DFT results

When NbNi2Al in P63/mmc is calculated with r2SCAN, the lattice constant a is 4.019 Å, the lattice constant c is 7.669 Å, the density is 7.348 g/cm³ and the mean distance to the nearest neighbour is 2.451 Å.
When Sn1 Te4 Y2 in C2/m, No. 12 is calculated with HSE06, the lattice constant a is 16.53 Å, the lattice constant b is 4.397 Å, the lattice constant c is 7.633 Å, the density is 5.355 g/cm³, the mean distance to the nearest neighbour is 3.066 Å and the β of the conventional cell is 115.6 °.
When Pt3TeS2Se3 in Cm (-1% uniaxial strain along [010]) is calculated with r²SCAN+D3(BJ), the lattice constant a is 12.43 Å, the lattice constant b is 3.683 Å, the lattice constant c is 8.391 Å, the density is 8.862 g/cm³, the mean distance to the nearest neighbour is 2.470 Å and the shortest distance from S to its first shell of neighbours is 2.389 Å.
When chalcopyrite-type ZnSiP₂ (-1% [110] uniaxial strain) is calculated with r2SCAN, the lattice constant a is 5.350 Å, the lattice constant c is 10.51 Å, the density is 3.430 g/cm³, the mean distance to the nearest neighbour is 2.276 Å, the shortest distance from P to its first shell of neighbours is 2.251 Å and the longest distance from P to its first shell of neighbours is 2.360 Å. When unstrained ZnSiP2 (I-42d) is measured, a = 5.4, c = 10.44 Å and the density is 3.39 g/cm³ (X-ray).
We ran r2SCAN on Mg2 N2 Zr1 in P3̄m1, No. 164 (-2% [0001] uniaxial strain) and found that its lattice constant a is 3.202 Å, its lattice constant c is 7.576 Å, its density is 4.144 g/cm³, its mean distance to the nearest neighbour is 2.232 Å, its shortest distance from Mg to its first shell of neighbours is 2.231 Å and its longest distance from Mg to its first shell of neighbours is 2.231 Å.
When Se2 Ta1 in P6̄m2, No. 187 ((0001) in-plane biaxial strain of -3%) is calculated with r²SCAN+D3(BJ), the lattice constant a is 3.344 Å, the lattice constant c is 25.91 Å, the density is 8.967 g/cm³, the mean distance to the nearest neighbour is 2.568 Å, the shortest distance from Se to its first shell of neighbours is 2.566 Å and the longest distance from Se to its first shell of neighbours is 2.570 Å. Measurements on unstrained Se2 Ta1 (4Ha, P-6m2) find a = 3.436 Å and a density of 8.665 g/cm³.
When BaTa2O6 in P-31m is calculated with r2SCAN, the lattice constant a is 5.361 Å, the lattice constant c is 5.674 Å, the density is 6.998 g/cm³ and the mean distance to the nearest neighbour is 2.074 Å. In the lab, BaTa2O6 (hexagonal, P6/mmm) shows a density of 7.65 g/cm³ (experimental density).
We ran HSE06 on Br2 Cl4 K2 Mn1 in I4/mmm, No. 139 and found that its lattice constant a is 7.101 Å, its lattice constant c is 10.12 Å, its density is 2.830 g/cm³, its mean distance to the nearest neighbour is 2.599 Å, its shortest distance from K to its first shell of neighbours is 3.551 Å and its longest distance from K to its first shell of neighbours is 3.571 Å.